Calculated properties

With PBE, we obtain for Pb₂CGe in P4̄m2 an atomic volume of 26 A^3/atom.

With MACE-MPA-0 (machine-learned potential), we obtain for PbZnSe2 in R-3m an atomic volume of 24 A^3/atom.

With PET-MAD-S 1.6 (machine-learned potential), we obtain for Ta₂W₃CN₄ in Cm an atomic volume of 10 A^3/atom.

Calculations on Ba₂SrTi₃O₉ in Cmmm (at 8 gigapascals) with CHGNet 0.3.0 (machine-learned potential) yield an atomic volume of 12 A^3/atom.

With Stillinger-Weber (force field), we obtain for Cd4S3Se in Pm an atomic volume of 26 A^3/atom.

Calculations on Nb₂Si₃C₅ in R3m (+1% uniaxial deformation along [0001]) with PET-OMAD-S (machine-learned potential) yield an atomic volume of 12 A^3/atom.

Calculations on Ruddlesden-Popper Sr₂ZrO₄ in I4/mmm (-0.5% uniaxial deformation along [110]) with r2SCAN yield an atomic volume of 15 A^3/atom.

With PET-OMat-S (machine-learned potential), we obtain for HfZr₂NbO₈ in Pmm2 an atomic volume of 11 A^3/atom.

With PET-OMat-S (machine-learned potential), we obtain for Cu2PbO2 in C2/c (-1.5% biaxial strain in the (001) plane) an atomic volume of 15 A^3/atom. Measurements on unstrained Cu2PbO2 (C2/c) find a volume of 15.08 Å³/atom (diffraction).

Calculations on ordered Ge₁.₅Si₁.₅N₄ in R3̄m with PET-OMat-S (machine-learned potential) yield an atomic volume of 9 A^3/atom.

With PBEsol, we obtain for AgAlO2 in P63/mmc an atomic volume of 11 A^3/atom. In the lab, it shows a volume of 11.09 Å³/atom (diffraction).

Calculations on AgCu₂Sn in P6̄m2 with LDA yield an atomic volume of 17 A^3/atom.

Calculations on Ta₃V₇Ge₆ in P6̄2m with PBE yield an atomic volume of 15 A^3/atom.

With PBEsol, we obtain for ilmenite-type zinc tin trioxide in R3̄ (remark: doubtful) an atomic volume of 11 A^3/atom.

With PW91, we obtain for ZrCd₂ in Fd3̄m an atomic volume of 21 A^3/atom.

Calculations on diniobium pentoxide in P2/m with PBEsol yield an atomic volume of 14 A^3/atom. As measured, Nb2O5 (C2/c) has a volume of 11.91 Å³/atom (diffraction).

With RPBE+D3, we obtain for simple cubic elemental antimony an atomic volume of 29 A^3/atom. When it is measured, the volume is 31.55 Å³/atom (diffraction).

With r2SCAN, we obtain for Hf₅VCN₅ in P3m1 (at 8 gigapascals) an atomic volume of 11 A^3/atom.

Calculations on As2STe2 in R3m with PET-OMAD-S+D3(BJ) (machine-learned potential) yield an atomic volume of 23 A^3/atom.

With GFN1-xTB (tight binding), we obtain for Al8P3As5 in Pm (-1.2% uniaxial strain along [001]) an atomic volume of 21 A^3/atom.

Calculations on LiCdF3 in Pm-3m with LDA yield an atomic volume of 9 A^3/atom.

Calculations on LaCo₂As₂ in I4/mmm (biaxial ε∥ = +1.5%, (001) plane) with PBEsol yield an atomic volume of 17 A^3/atom. Experimentally, unstrained LaCo2As2 (I4/mmm) has a volume of 17.21 Å³/atom (298 K, diffraction).

Calculations on sodium indate in R3̄m with PET-OMat-S (machine-learned potential) yield an atomic volume of 13 A^3/atom.

Calculations on Ba₂HfZrO₆ in P4/mmm with PBEsol yield an atomic volume of 15 A^3/atom.

Calculations on ZnHg₃SeTe₃ in P4/mmm with MACE-MPA-0 (machine-learned potential) yield an atomic volume of 27 A^3/atom.

With PBE, we obtain for TaGe in F4̄3m an atomic volume of 25 A^3/atom.

Calculations on ordered Hf₀.₅Zr₀.₅Se₂ in R3̄m with PBE yield an atomic volume of 23 A^3/atom.

With PBE, we obtain for ordered NiSi₀.₅Ge₀.₅ in Pmc2₁ (-2.25% uniaxial deformation along [010]) an atomic volume of 13 A^3/atom.

Calculations on HfN in P63/mmc (-0.8% uniaxial strain along [0001]) with r2SCAN yield an atomic volume of 11 A^3/atom. Measurements on unstrained HfN (Fm-3m) find a volume of 11.53 Å³/atom (diffraction).

Calculations on Cr₂Mn₂O₇ in Fdd2 with PBE+U yield an atomic volume of 13 A^3/atom.

Calculations on germanium(II) fluoride in Pnma (-1.5% uniaxial deformation along [010]) with rev-vdW-DF2 yield an atomic volume of 16 A^3/atom. Measurements on unstrained GeF2 (P212121) find a volume of 16.73 Å³/atom (diffraction).

Calculations on tetragonal germanium(IV) oxide (at 2.5 gigapascals) with PBEsol yield an atomic volume of 9 A^3/atom. As measured, GeO2 (P42/mnm) at ambient pressure has a volume of 9.22 Å³/atom (diffraction).